Simulation summary

Q: What does r2SCAN+rVV10 give for As2Se2S (space group P21/m, #11)?
A: The volume is 24.2 Å³ per atom.

Task: estimate the r²SCAN result for TaAlO4 (space group P-421m, #113).
Answer: volume 10.3 Å³ per atom
In the lab, TaAlO4 (C2/m) shows a volume of 11.73 Å³/atom (diffraction).

Task: estimate the r2SCAN+rVV10 result for Zn3PtYSr2K (space group P-6m2, #187).
Answer: volume 32.5 Å³ per atom

Q: What does r²SCAN give for In2Ni2La (space group C2/m, #12)?
A: The volume is 20.6 Å³ per atom.

Q: What does r²SCAN give for Ag2Te3O8 (space group P212121, #19)?
A: The volume is 14.9 Å³ per atom.

Task: estimate the r²SCAN result for TlTi6B11 (space group R3m, #160).
Answer: volume 9.8 Å³ per atom

Task: estimate the r²SCAN result for Al7Hf4Sc9C16 (space group R3m, #160).
Answer: volume 12.3 Å³ per atom

Q: What does r2SCAN+rVV10 give for InMg2PN4 (space group I-42m, #121)?
A: The volume is 11.8 Å³ per atom.

Q: What does HSE06 give for CaBa3O4 (space group R-3m, #166)?
A: The volume is 19.2 Å³ per atom.

Q: What does r2SCAN+rVV10 give for TaTiTe4 (space group P2/m, #10)?
A: The volume is 27.4 Å³ per atom.

Task: estimate the r2SCAN+rVV10 result for Cs2CaSiTe4 (space group I-42m).
Answer: volume 39.3 Å³ per atom

Task: estimate the r²SCAN result for Ir2RuO6 (space group P42/mnm, #136).
Answer: volume 10.6 Å³ per atom

Task: estimate the r²SCAN result for Nb6Zr13Hf8N27 (space group Fm-3m, #225).
Answer: volume 11.6 Å³ per atom

Task: estimate the r²SCAN result for Al2NbTi3 (space group P-3m1, #164).
Answer: volume 16.6 Å³ per atom

Task: estimate the r²SCAN result for zinc-blende CdS (space group F-43m).
Answer: volume 25.3 Å³ per atom
In experiments on it, the volume is 24.81 Å³/atom (diffraction).

Task: estimate the r2SCAN+rVV10 result for RuAu5Sb5BrF36 (space group P-1, #2).
Answer: volume 15.0 Å³ per atom

Task: estimate the HSE06 result for Zr2CuN3 (space group R-3m, #166).
Answer: volume 13.2 Å³ per atom

Task: estimate the r²SCAN result for ZrSc2Ge3 (space group Cmcm, #63).
Answer: volume 18.9 Å³ per atom

Q: What does r²SCAN give for Heusler Co2FeGe (space group Fm-3m)?
A: The volume is 11.6 Å³ per atom.

Task: estimate the r²SCAN result for AlFeW10 (space group P3m1, #156).
Answer: volume 15.5 Å³ per atom

Task: estimate the r²SCAN result for YTl3O6 (space group Ia-3, #206).
Answer: volume 15.0 Å³ per atom

Q: What does HSE06+D3 give for InLiTe2 (space group I-42d, #122)?
A: The volume is 30.8 Å³ per atom.

Q: What does r²SCAN give for rock-salt BaS (space group Fm-3m)?
A: The volume is 33.2 Å³ per atom.
Measurements on BaS (Fm-3m) find a volume of 32.58 Å³/atom (diffraction).

Q: What does PBE0 give for WHf7Sr16O32 (space group P2/m, #10)?
A: The volume is 15.1 Å³ per atom.

Task: estimate the r2SCAN+U result for Mo2SiO4 (space group Fddd, #70).
Answer: volume 12.3 Å³ per atom

Q: What does r²SCAN give for CuSb2 (space group Pnnm, #58)?
A: The volume is 23.1 Å³ per atom.

Q: What does r2SCAN+U give for NiAlO5As (space group P-1, #2)?
A: The volume is 10.3 Å³ per atom.

Task: estimate the r2SCAN+rVV10 result for MoBi23As8Te24 (space group P1, #1).
Answer: volume 33.0 Å³ per atom

Task: estimate the r2SCAN+rVV10 result for In13Ge2B2As15S64 (space group P1, #1).
Answer: volume 24.6 Å³ per atom

Task: estimate the r²SCAN result for Cd2V2O7 (space group C2/m).
Answer: volume 14.1 Å³ per atom
When Cd2V2O7 (P-1) is measured, the volume is 12.79 Å³/atom (296 K, diffraction).

Task: estimate the r2SCAN+rVV10 result for AgC2O2 (space group P21/c).
Answer: volume 11.8 Å³ per atom

Task: estimate the r²SCAN result for SrO2 (space group C2/c, #15).
Answer: volume 15.0 Å³ per atom
When SrO2 (I4/mmm) is measured, the volume is 13.76 Å³/atom (diffraction).